When InBNP (space group P3m1) (at 7.5 GPa) is calculated with DFT-HSE06, the calculated band gap is 0.8 eV. When La$_3$As$_2$Se (space group C2/m) is calculated with DFT-r2SCAN, the calculated band gap is 0.0 eV. When TaNbPt2S6Se2 (space group Cm) is calculated with rMS-RPBEl, the calculated band gap is 0.0 eV. When ordered Ga$_{0.5}$Al$_{0.5}$N (space group P$\bar{4}$m2) (+0.8% biaxial strain parallel to (001)) is calculated with QSGW (remark: doubtful: the differences between the cells may be largely numerical noise or rounding), the calculated band gap is 4.9 eV. When TiNbP2 (space group P-3m1) (on the lattice of TiWP2) is calculated with DFT-HSE06, the calculated band gap is 0.0 eV. We ran DFT-HSE06 on AlGaPSb (space group Pmm2) (+3% biaxial strain parallel to (010)) and found that its calculated band gap is 0.5 eV. When cubic cadmium sulphide (space group F$\bar{4}$3m) is calculated with GLLB-SC, the calculated band gap is 2.3 eV. Experiment gives it a band gap of 2.4 eV (zincblende, 300 K, direct). We ran DFT-HSE06 on Ni$_3$S (space group Cmcm) (at the lattice parameters of Pd$_3$S) and found that its calculated band gap is 0.0 eV. We ran DFT-HSE06 on Ga$_3$B$_3$As$_4$Sb$_2$ (space group P3m1) (at the lattice parameters of Al$_3$B$_3$As$_4$Sb$_2$) (remark: doubtful) and found that its calculated band gap is 0.4 eV. When In$_2$Zn$_2$MgSe$_6$ (space group P1) is calculated with evGW0@r2SCAN, the calculated band gap is 2.3 eV. We ran DFT-r2SCAN on GaY$_2$La (space group P4/mmm) and found that its calculated band gap is 0.0 eV. We ran r2SCAN+D4 on InGa2N2As (space group P3m1) (at 15 GPa) and found that its calculated band gap is 0.0 eV. When ZnCo$_2$Y$_3$ (space group P4/mmm) is calculated with HISS, the calculated band gap is 0.0 eV. When Ga$_3$AlP$_2$As$_2$ (space group P3m1) (at 4 GPa) is calculated with DFT-HSE06, the calculated band gap is 1.7 eV. When Zn$_3$HgS$_3$Se (space group P3m1) is calculated with DFT-HSE06, the calculated band gap is 1.9 eV. When Sc$_2$MnS$_2$Se$_2$ (space group P1) is calculated with DFT-PBEsol, the calculated band gap is 1.1 eV. We ran DFT-HSE06 on Pd$_5$YGe (space group P4/mmm) and found that its calculated band gap is 0.0 eV. We ran DFT-PBEsol on Al$_2$In$_4$P$_3$Sb$_3$ (space group P3m1) and found that its calculated band gap is 0.0 eV. We ran vdW-DF3-opt2 on SnNiZr$_4$ (space group I422) (at the lattice parameters of Zr$_4$NiGe) and found that its calculated band gap is 0.0 eV. When AlGa$_3$N$_2$P$_2$ (space group P3m1) (+1.5% [11$\bar{2}$0] uniaxial strain, lateral dimensions fixed) is calculated with DFT-r2SCAN, the calculated band gap is 0.0 eV. We ran r2SCAN0 on RbNa2H3 (space group Immm) (+1.5% uniaxial strain along [001], other dimensions held) and found that its calculated band gap is 5.0 eV. When Lu$_3$LaN$_2$Se$_2$F$_2$ (space group Cm) (-0.5% biaxial strain parallel to (010)) is calculated with MS-B86bl, the calculated band gap is 1.9 eV. When ZnHg$_2$CdTe$_4$ (space group P$\bar{4}$m2) (+1% biaxial strain parallel to (110)) is calculated with GW (G0W0 from HSE06), the calculated band gap is 0.8 eV. We ran DFT-HSE06 on MnV$_2$ (space group I4/mmm) and found that its calculated band gap is 0.0 eV. We ran DFT-HSE06 on MgZn3Te4 (space group P-4m2) and found that its calculated band gap is 2.3 eV. Experiment gives MgZn3Te4 (alloy, F-43m) a band gap of 2.4 eV (UV-vis-NIR transmittance). When Ag2CuSbTe4 (space group I-42m) is calculated with r2SCAN+SOC, the calculated band gap is 0.0 eV. We ran DFT-HSE06 on AlIn$_2$ScN$_4$ (space group Cmmm) (at 4.5 GPa) and found that its calculated band gap is 2.4 eV. When Sn2S2SeTe (space group P1) is calculated with DFT-r2SCAN, the calculated band gap is 0.2 eV. We ran DFT-PBEsol on ZnTiN2 (space group I-42d) (on the lattice of ZnHfN2) and found that its calculated band gap is 1.6 eV. We ran DFT-PBEsol on VTiGe (space group I4/mmm) (+1% strain applied along the [100] axis) and found that its calculated band gap is 0.0 eV. We ran AM05 on rutile germania (space group P4$_2$/mnm) (+2% [001] uniaxial strain, lateral dimensions fixed) and found that its calculated band gap is 1.3 eV. In experiments on unstrained GeO2 (rutile, P42/mnm), the band gap is 4.68 eV (10 K, optical absorption). We ran MS2 on PtPd2Cu (space group Cmmm) and found that its calculated band gap is 0.0 eV.